r²SCAN gives substitutional cesium on the potassium site (Cs(K)) in K₂NaMnCl₆ (space group I4/m) (1 in 6) a calculated widest DOS gap near the Fermi level EF of 1.436 eV and a calculated HOMO-LUMO energy gap ΔEHL of 0.629 eV.

DFT-LDA predicts that substitutional zinc on the cadmium site (Zn(Cd)) in MgCdHg₂Te₄ (space group P-42m) (1 in 4) has a calculated widest DOS gap near the Fermi level EF of 0.327 eV and a calculated HOMO-LUMO energy gap ΔEHL of 0.327 eV.

BEEF-vdW gives substitutional silver on the cadmium site (Ag(Cd)) (site 5 of 7) in Cd₇Se₆Te (space group R3m) (1 in 21) (remark: doubtful) a calculated widest DOS gap near the Fermi level EF of 0.238 eV.

DD-r²SCANH gives S substituting for Se (next to 1 Li and 3 Zn) in LiTlZnSe2 (space group P3m1) (1 in 12) a calculated widest DOS gap near the Fermi level EF of 1.793 eV and a calculated HOMO-LUMO energy gap ΔEHL of 1.793 eV.

GGA-PBEsol predicts that a neutral Cd vacancy (site 1 of 3) in Cd3Zn4S7 (space group Cm) (28-atom cell) has a calculated widest DOS gap near the Fermi level EF of 1.609 eV and a calculated HOMO-LUMO energy gap ΔEHL of 0.000 eV.

HSE predicts that substitutional sulfur on the oxygen site (S(O)) (4-fold site) in bridgmanite (magnesium metasilicate) (space group Pnma) (1 in 24) has a calculated widest DOS gap near the Fermi level EF of 6.010 eV and a calculated HOMO-LUMO energy gap ΔEHL of 6.010 eV. Measurements on undoped MgSiO3 (enstatite, Pbca) find a band gap of 8.8 eV (300 K, normal-incidence specular reflectance).

DFT-LDA predicts that substitutional sulfur on the phosphorus site (S(P)) in Mg₂Sn₂PAs₃ (space group C2) (1 in 4) has a calculated widest DOS gap near the Fermi level EF of 0.485 eV and a calculated HOMO-LUMO energy gap ΔEHL of 0.000 eV.

GGA-PBEsol predicts that Te substituting for P (site 3 of 10) in BaSi7P10 (space group P1) (1 in 20) has a calculated widest DOS gap near the Fermi level EF of 0.424 eV and a calculated HOMO-LUMO energy gap ΔEHL of 0.000 eV.

HSE12 gives substitutional tellurium on the bismuth site (Te(Bi)) in rhombohedral Ba₂BiTaO₆ (1 in 4) (remark: doubtful: the cell isn't fully relaxed) a calculated widest DOS gap near the Fermi level EF of 2.091 eV, a calculated HOMO-LUMO energy gap ΔEHL of 2.091 eV, a total spin moment per cell of 1 μ_B and a largest on-site spin moment of 0.132 μ_B. As measured, Ba2BiTaO6 (R-3) has a band gap of 3.2 eV (film, 40 nm, optical absorption).

HSE predicts that CdZn₆Te₇ (space group R3m) has a calculated widest DOS gap near the Fermi level EF of 2.013 eV and a calculated HOMO-LUMO energy gap ΔEHL of 2.013 eV.

optB86b-vdW gives a neutral aluminum-site vacancy (V(Al)) (site 4 of 5) in Ga₂Al₅PAs₆ (space group Cm) (28-atom cell) a calculated widest DOS gap near the Fermi level EF of 0.931 eV and a calculated HOMO-LUMO energy gap ΔEHL of 0.000 eV.

HSE predicts that substitutional molybdenum on the tin site (Mo(Sn)) in columbite-type tin(IV) oxide (1 in 8) has a calculated widest DOS gap near the Fermi level EF of 2.015 eV, a calculated HOMO-LUMO energy gap ΔEHL of 1.260 eV, a total spin moment per cell of 2 μ_B and a largest on-site spin moment of 1.250 μ_B. Measurements on SnO2 (Pbcn) find a band gap of 3.74 eV (film, optical transmission).

SOGGA gives Ca2FeSbO6 (space group P21/c) (remark: not the ground state) a calculated widest DOS gap near the Fermi level EF of 0.464 eV and a calculated HOMO-LUMO energy gap ΔEHL of 0.464 eV.

HISS predicts that In₅AlAs₂Sb₄ (space group P1) has a calculated widest DOS gap near the Fermi level EF of 0.481 eV and a calculated HOMO-LUMO energy gap ΔEHL of 0.481 eV.

r²SCAN predicts that a neutral N vacancy (next to 2 Co) in Ca2CoCuN2 (space group Pmmm) (24-atom cell) has a calculated widest DOS gap near the Fermi level EF of 0.375 eV and a calculated HOMO-LUMO energy gap ΔEHL of 0.000 eV.

HSE gives S substituting for O (site 8 of 8) in HfTiSi2O8 (space group Pm) (1 in 32) a calculated widest DOS gap near the Fermi level EF of 3.469 eV and a calculated HOMO-LUMO energy gap ΔEHL of 3.469 eV.